First-principles data

| Compound | Symmetry | System | Theory | Remark | Result | measured |
|---|---|---|---|---|---|---|
| MnFeCoPd | P4mm | - | WC | - | average DOS within approximately ±0.2 eV of the Fermi level 1.250 states/eV per atom; average Fermi velocity 1.972 10⁵ m/s; spin polarization near EF 23.55 %; maximum site-projected spin moment 2.666 μB | - |
| Sn | Pm-3m | - | PBEsol | - | average DOS within approximately ±0.2 eV of the Fermi level 0.555 states/eV per atom; average Fermi velocity 13.34 10⁵ m/s | - |
| PdAs₂ | I4/mmm | under biaxial strain of +2.4% in the (001) plane | PBE+D3(BJ) | - | average DOS within approximately ±0.2 eV of the Fermi level 0.405 states/eV per atom; average Fermi velocity 7.980 10⁵ m/s; strain-induced change in total energy 7.835 meV atom⁻¹; average in-plane stress (σxx + σyy)/2 (tensile > 0) 2.969 GPa | - |
| InH2F | P4/mmm | - | PBEsol | - | average DOS within approximately ±0.2 eV of the Fermi level 0.072 states/eV per atom | - |
| TaVSe₅ | I4mm | at 4 GPa | rev-vdW-DF2 | - | average DOS within approximately ±0.2 eV of the Fermi level 0.654 states/eV per atom | - |
| fluorite-type CoSi₂ | - | under biaxial strain of +1% in the (001) plane | LDA | - | average DOS within approximately ±0.2 eV of the Fermi level 0.334 states/eV per atom; average Fermi velocity 7.636 10⁵ m/s; strain-induced change in total energy 1.997 meV atom⁻¹; average in-plane stress (σxx + σyy)/2 (tensile > 0) 2.509 GPa | - |
| CoNi₃Si₄ | R3 | under biaxial strain of -2% in the (0001) plane | PBEsol | - | average DOS within approximately ±0.2 eV of the Fermi level 0.298 states/eV per atom | - |
| hcp Co | - | at 10 GPa | r2SCAN | - | average DOS within approximately ±0.2 eV of the Fermi level 0.694 states/eV per atom; spin polarization near EF -67.87 %; maximum site-projected spin moment 1.849 μB | Co (P63/mmc) at ambient pressure: ordered moment 1.71 μB (powder, for Co) |
| CoMnO2 | R-3m | - | PBE | - | average DOS within approximately ±0.2 eV of the Fermi level 0.923 states/eV per atom; average Fermi velocity 0.928 10⁵ m/s; spin polarization near EF 100 %; maximum site-projected spin moment 4.156 μB | - |
| MgCu₂TiO₄ | P-6m2 | - | WC | doubtful | average DOS within approximately ±0.2 eV of the Fermi level 0.497 states/eV per atom; maximum site-projected spin moment 0.006 μB | - |
| ordered TiGa₀.₅Al₀.₅ | Pmmm | under biaxial strain of -1% in the (001) plane | PBE | - | average DOS within approximately ±0.2 eV of the Fermi level 0.832 states/eV per atom; strain-induced change in total energy 2.769 meV atom⁻¹; average in-plane stress (σxx + σyy)/2 (tensile > 0) -2.202 GPa | - |
| GdRu₂Ge₂ | I4/mmm | under biaxial strain of +0.5% in the (001) plane | PBEsol | - | average DOS within approximately ±0.2 eV of the Fermi level 0.566 states/eV per atom; spin polarization near EF -7.73 %; maximum site-projected spin moment 6.802 μB; strain-induced change in total energy 0.488 meV atom⁻¹; average in-plane stress (σxx + σyy)/2 (tensile > 0) 1.093 GPa | - |
| Mn₃CuO₄ | R-3m | - | PBE | - | average DOS within approximately ±0.2 eV of the Fermi level 0.482 states/eV per atom; spin polarization near EF 54.35 %; maximum site-projected spin moment 4.080 μB | - |
| hcp Mg | - | under biaxial strain of -2% in the (0001) plane | PBEsol | - | average DOS within approximately ±0.2 eV of the Fermi level 0.406 states/eV per atom; average Fermi velocity 9.766 10⁵ m/s; average in-plane stress (σxx + σyy)/2 (tensile > 0) -1.762 GPa | - |
| TiAs | P6₃/mmc | - | r2SCAN+rVV10 | - | average DOS within approximately ±0.2 eV of the Fermi level 0.470 states/eV per atom | - |
| MoAl₂ | P4/mmm | +1.5% equibiaxial strain in (001), other strain components zero | LDA | - | average DOS within approximately ±0.2 eV of the Fermi level 0.516 states/eV per atom; average Fermi velocity 4.008 10⁵ m/s | - |
| NbMoN₂ | P-3m1 | at 15 GPa | LDA | - | average DOS within approximately ±0.2 eV of the Fermi level 0.384 states/eV per atom; average Fermi velocity 6.231 10⁵ m/s | - |
| PtPdCo4 | R-3m | - | rSCAN | - | average DOS within approximately ±0.2 eV of the Fermi level 0.943 states/eV per atom; spin polarization near EF -73.80 %; maximum site-projected spin moment 2.076 μB | - |
| Ag₃Ni₂In | P-6m2 | under biaxial strain of +1% in the (0001) plane | r2SCAN | - | average DOS within approximately ±0.2 eV of the Fermi level 0.580 states/eV per atom; average in-plane stress (σxx + σyy)/2 (tensile > 0) 1.565 GPa | - |
| cubic perovskite PbMoO3 | Pm-3m | - | LDA | - | average DOS within approximately ±0.2 eV of the Fermi level 0.403 states/eV per atom | - |
| RuCoNi3Al5 | Amm2 | -1.5% uniaxial strain along [010] | LDA | - | average DOS within approximately ±0.2 eV of the Fermi level 0.588 states/eV per atom; spin polarization near EF -0.93 %; maximum site-projected spin moment 0.147 μB | - |
| CrIr3Si4 | R3 | - | PBE | - | average DOS within approximately ±0.2 eV of the Fermi level 0.648 states/eV per atom; spin polarization near EF 16.58 %; maximum site-projected spin moment 0.397 μB | - |
| BaPbZrNbO₆ | P4mm | at 5 GPa | LDA | - | average DOS within approximately ±0.2 eV of the Fermi level 0.250 states/eV per atom | - |
| ordered Li₀.₅Na₀.₅O | P4/mmm | - | PBE | - | average DOS within approximately ±0.2 eV of the Fermi level 2.162 states/eV per atom; average Fermi velocity 1.139 10⁵ m/s | - |